{"formula": "Fe8Pt6CoPd", "sg": "P-1", "xc": "DFT (r2SCAN)", "E_form [eV atom⁻¹]": -0.28}
{"formula": "Co7NiCu4", "sg": "P3m1", "xc": "DFT (r2SCAN)", "E_form [eV atom⁻¹]": 0.05}
{"formula": "MgSnSi2O6", "sg": "R3", "xc": "DFT (LDA)", "remark": "doubtful: it includes the strain energy of another functional's geometry", "E_form [eV atom⁻¹]": -2.66}
{"formula": "Ag3In2Sn2", "sg": "C2/m", "xc": "DFT (PBEsol)", "E_form [eV atom⁻¹]": 0.01}
{"formula": "Co3PdNi", "sg": "R3m", "xc": "DFT (PBEsol)", "E_form [eV atom⁻¹]": 0.08}
{"formula": "CuSe2", "sg": "P63/mmc", "xc": "DFT (PBEsol)", "E_form [eV atom⁻¹]": -0.08, "experimental value": "CuSe2 (Pnnm): formation enthalpy = -43.1 kJ/mol (at 298 K, by calorimetry)"}
{"formula": "Y6P2Sb3As", "sg": "Cm", "xc": "DFT (PBEsol)", "E_form [eV atom⁻¹]": -1.40}
{"formula": "Sb2Te2Se", "sg": "Cm", "xc": "r²SCAN+rVV10", "remark": "doubtful: it includes the strain energy of another functional's geometry", "E_form [eV atom⁻¹]": -0.17}